monoclinic ordered In0.25Al0.75N in Pm, monoclinic by PBEsol => lattice constant a 5.194 Å, lattice constant b 3.199 Å, lattice constant c 5.590 Å, density 4.501 g/cm³, mean distance to the nearest neighbour 1.914 Å, β of the conventional cell 90.33 °
trigonal Pb5S5SnTe in P3m1, trigonal, -0.5% biaxial strain in the (0001) plane by r²SCAN+rVV10 => lattice constant a 4.114 Å, lattice constant c 22.99 Å, density 7.107 g/cm³, mean distance to the nearest neighbour 2.863 Å, shortest distance from Sn to its first shell of neighbours 3.004 Å, longest distance from Sn to its first shell of neighbours 3.177 Å
tetragonal Ni2Si4TiV in P4/mmm, tetragonal, P4/mmm order with 33% unlike pairs by r2SCAN => lattice constant a 3.788 Å, lattice constant c 6.794 Å, density 5.596 g/cm³, mean distance to the nearest neighbour 2.521 Å
trigonal H6IrLi2Na in P-3m1, trigonal by HSE06 => lattice constant a 4.814 Å, lattice constant c 5.801 Å, density 3.353 g/cm³, mean distance to the nearest neighbour 1.787 Å
orthorhombic CoFeSi in Pnma, orthorhombic, -1.2% biaxial strain in the (010) plane by PBEsol => lattice constant a 4.742 Å, lattice constant c 6.950 Å, density 7.771 g/cm³, mean distance to the nearest neighbour 2.288 Å, shortest distance from Co to its first shell of neighbours 2.276 Å, longest distance from Co to its first shell of neighbours 2.635 Å [experiment: CoFeSi (Pnma): a = 4.942, b = 3.776, c = 7.172 Å (powder, Guinier X-ray diffraction, on the paper's own axes)]
rhombohedral BGa4P5 in R3m, rhombohedral by r2SCAN => lattice constant a 3.737 Å, lattice constant c 46.00 Å, density 3.980 g/cm³, mean distance to the nearest neighbour 2.238 Å
monoclinic ordered Hg0.2Mg0.4Zn0.4Se0.2Te0.8 in Cm, monoclinic by r2SCAN => lattice constant a 36.12 Å, lattice constant b 4.416 Å, lattice constant c 7.684 Å, density 5.265 g/cm³, mean distance to the nearest neighbour 2.656 Å, β of the conventional cell 93.77 °
H-type lanthanum pyrosilicate, -0.8% uniaxial strain along [010] by r2SCAN => lattice constant a 6.828 Å, lattice constant b 6.820 Å, lattice constant c 12.54 Å, density 5.119 g/cm³, mean distance to the nearest neighbour 1.764 Å, shortest distance from O to its first shell of neighbours 1.598 Å [experiment: La2Si2O7 (P-1): a = 6.811, b = 6.866, c = 12.502 Å (single crystal, single-crystal diffraction, on the paper's own axes); unstrained La2Si2O7 (type G (pseudo-orthorhombic, P21/n), P21/c): density 4.61 g/cm³ (powder, 293 K, pycnometer)]
tetragonal FeNSmTi2 in P4/mmm, tetragonal, at 3 GPa by PBEsol => lattice constant a 3.988 Å, lattice constant c 4.737 Å, density 6.962 g/cm³, mean distance to the nearest neighbour 2.234 Å
β-Zn2V2O7 in C2/m, -3% biaxial strain in the (001) plane by HSE06 => lattice constant a 6.724 Å, lattice constant b 8.158 Å, lattice constant c 5.063 Å, density 4.284 g/cm³, mean distance to the nearest neighbour 1.747 Å, shortest distance from Zn to its first shell of neighbours 1.990 Å
ilmenite cadmium metatitanate, at 2 GPa by r2SCAN => lattice constant a 5.245 Å, lattice constant c 14.83 Å, density 5.872 g/cm³, mean distance to the nearest neighbour 1.953 Å, shortest distance from Cd to its first shell of neighbours 2.220 Å, longest distance from Cd to its first shell of neighbours 2.410 Å [experiment: CdTiO3 (ilmenite, R-3) at ambient pressure: a = 5.248, c = 14.906 Å (low-temperature form), density 5.8 g/cm³]
Sn3TeSeS4, sheet by r2SCAN => lattice constant a 6.531 Å, lattice constant b 11.31 Å, mean distance to the nearest neighbour 2.621 Å, height between the outermost atoms 3.441 Å
orthorhombic CuNi2 in Immm, orthorhombic by r2SCAN => lattice constant a 2.481 Å, lattice constant b 3.500 Å, lattice constant c 7.457 Å, density 9.279 g/cm³, mean distance to the nearest neighbour 2.466 Å
tetragonal O4TiV in I4_1md, tetragonal by r2SCAN => lattice constant a 6.448 Å, lattice constant c 5.859 Å, density 4.439 g/cm³
hexagonal B2InN3 in P6_3/m, hexagonal, at 3 GPa by r²SCAN+rVV10 => lattice constant a 4.866 Å, lattice constant c 6.066 Å, density 4.765 g/cm³, mean distance to the nearest neighbour 1.555 Å, shortest distance from N to its first shell of neighbours 1.460 Å, longest distance from N to its first shell of neighbours 1.465 Å
VRu2TiN4 in P3m1 by r2SCAN => lattice constant a 2.857 Å, lattice constant c 10.95 Å, density 7.660 g/cm³, mean distance to the nearest neighbour 2.040 Å